{"formula": "Ti4Si2CN", "sg": "No. 164", "xc": "MACE-MPA-0 (machine-learned potential)", "elastic modulus C44 [GPa]": 131.9, "Poisson's ratio (Voigt–Reuss–Hill average)": 0.241, "polycrystalline longitudinal sound velocity [km s⁻¹]": 8.471, "transverse sound velocity vt of the polycrystalline aggregate [km s⁻¹]": 4.949, "Debye temperature from elastic constants [K]": 701.0}
{"formula": "Mg3Al2S5Se", "sg": "R3", "xc": "SevenNet-l3i5 (machine-learned potential)", "bulk modulus B0 [GPa]": 40}
{"formula": "GaZnPd2Y4", "sg": "No. 166", "xc": "HSEsol", "calculated electronic band gap [eV]": 0.00}
{"formula": "In3S4", "sg": "No. 227", "xc": "AM05", "D(E) averaged from about 0.4 eV below to about 0.4 eV above EF [states/eV per atom]": 0.335}
{"formula": "TlCuNa2F6", "sg": "No. 225", "xc": "DFT-r2SCAN", "net magnetic moment μ [μ_B/atom]": 0.04}
{"formula": "cubic BaFeO3", "sg": "Pm-3m", "case": "-1.2% uniaxial strain along [111]", "xc": "DFT-HSE06", "D(E) averaged from about 0.2 eV below to about 0.2 eV above EF [states/eV per atom]": 0.074, "spin polarisation in the vicinity of the Fermi level [%]": 99.99, "highest spin magnetic moment among all atomic sites [μ_B]": 3.741}
{"formula": "MoLa2O6", "sg": "No. 68", "xc": "DFT-PBEsol", "remark": "doubtful", "mh* (harmonic average over directions) [m_0]": 1.907}
{"formula": "MgYNi4", "sg": "F-43m", "xc": "DFT-r2SCAN", "heat of formation [eV atom⁻¹]": -0.35}
{"formula": "CsCl-type CoSi", "sg": "Pm-3m", "xc": "WC", "net magnetic moment μ [μ_B/atom]": 0.24}
{"formula": "Hf2B3C", "sg": "No. 44", "xc": "DFT-r2SCAN", "D(E) averaged from about 0.2 eV below to about 0.2 eV above EF [states/eV per atom]": 0.272}
{"formula": "Cu", "experiment": "shear modulus = 48.3 GPa (fcc), Young's modulus = 130 GPa (fcc), C11 = 168.4 GPa (single crystal, 300 K, adiabatic), C12 = 121.4 GPa (fcc), C44 = 75.4 GPa (single crystal, 298 K, adiabatic), Poisson's ratio = 0.34 (fcc, 293 K)", "xc": "GFN1-xTB (tight binding)", "Voigt–Reuss–Hill shear modulus [GPa]": 16.70, "Hill-averaged Young's modulus [GPa]": 46.51, "elastic modulus C11 [GPa]": 85.61, "elastic modulus C12 [GPa]": 65.52, "elastic modulus C44 [GPa]": 23.47, "Poisson's ratio (Voigt–Reuss–Hill average)": 0.393}
{"formula": "Pb2BaNa2Te4", "sg": "No. 12", "xc": "PET-OMat-S (machine-learned potential)", "volume per atom [Å3/atom]": 39.9}
{"formula": "Pt3Hf5", "sg": "No. 115", "xc": "MS-B86bl", "remark": "doubtful: it includes the strain energy of another functional's geometry", "heat of formation [eV atom⁻¹]": -0.79}
{"formula": "rock-salt GaTe", "experiment": "GaTe (C2/m): volume = 29.94 Å³/atom (diffraction)", "xc": "rSCAN", "volume per atom [Å3/atom]": 25.0}
{"formula": "CaZnBiSb", "sg": "I4/mmm", "xc": "DFT-HSE06", "D(E) averaged from about 0.2 eV below to about 0.2 eV above EF [states/eV per atom]": 0.079}
{"formula": "Ti2TaW6", "sg": "C2/m", "xc": "PET-OMat-S (machine-learned potential)", "bulk modulus B0 [GPa]": 230}
{"formula": "CTe2", "sg": "No. 72", "case": "at 6 GPa", "xc": "r2SCAN+D3(BJ)", "D(E) averaged from about 0.4 eV below to about 0.4 eV above EF [states/eV per atom]": 0.348}
{"formula": "ZrTlAg3S4", "sg": "No. 215", "xc": "PET-OMAD-S (machine-learned potential)", "heat of formation [eV atom⁻¹]": -0.58}
{"formula": "Ru3Mo2Co", "sg": "No. 187", "case": "on the lattice of WMo2Ru3", "xc": "TASK", "D(E) averaged from about 0.2 eV below to about 0.2 eV above EF [states/eV per atom]": 0.872, "spin polarisation in the vicinity of the Fermi level [%]": -19.09, "highest spin magnetic moment among all atomic sites [μ_B]": 2.117}
{"formula": "Ni3Pd3Fe2", "sg": "No. 47", "xc": "r2SCAN+rVV10", "volume per atom [Å3/atom]": 12.5}
{"formula": "NiCo2W", "sg": "No. 119", "xc": "DFT-PBEsol", "net magnetic moment μ [μ_B/atom]": 0.24}
{"formula": "La2S2Te", "sg": "Immm", "xc": "DFT-HSE06", "calculated electronic band gap [eV]": 2.75}
{"formula": "GaAlCa2N2", "sg": "No. 51", "xc": "PET-MAD-S 1.6 (machine-learned potential)", "energy relative to the P4mm ordering [meV per atom]": 11.00}
{"formula": "SnTa4C2As", "sg": "No. 187", "case": "+2.4% biaxial strain in the (0001) plane", "xc": "DFT-r2SCAN", "D(E) averaged from about 0.2 eV below to about 0.2 eV above EF [states/eV per atom]": 0.320, "E_strain [meV per atom]": 13.82, "average in-plane stress (tensile positive) [GPa]": 6.441}
{"formula": "Mn8MoW3", "sg": "No. 156", "xc": "DFT-PBEsol", "D(E) averaged from about 0.4 eV below to about 0.4 eV above EF [states/eV per atom]": 1.264}
{"formula": "MnCuSrGe2", "sg": "No. 119", "case": "+2% uniaxial strain along [001]", "xc": "DFT-PBEsol", "volume per atom [Å3/atom]": 18.6}
{"formula": "Sc2LiAgTe4", "sg": "Ima2", "xc": "DFT-r2SCAN", "remark": "doubtful", "electron band mass [m_0]": 0.63}
{"formula": "NbW2S5Se", "sg": "P3m1", "xc": "rev-vdW-DF2", "heat of formation [eV atom⁻¹]": -0.77}
{"formula": "GeCl3F3Si", "sg": "C2/m", "case": "at 4 GPa", "xc": "r2SCAN+rVV10+SOC", "mh* (harmonic average over directions) [m_0]": 1.234}
{"formula": "WSe2", "sg": "No. 187", "case": "at 2 GPa", "experiment": "WSe2 (1H monolayer, P63/mmc): hole mass = 0.42 m_e (monolayer, doped, scanning SET compressibility)", "xc": "rev-vdW-DF2", "mh* (harmonic average over directions) [m_0]": 0.913}
{"formula": "Pb7STe6", "sg": "No. 12", "case": "+0.5% biaxial strain in the (001) plane", "xc": "DFT-PBEsol", "remark": "doubtful", "mh* (harmonic average over directions) [m_0]": 0.111}
{"formula": "TiBrI2", "sg": "No. 40", "case": "+2% uniaxial strain along [010]", "xc": "r2SCAN+D3(BJ)", "volume per atom [Å3/atom]": 34.9}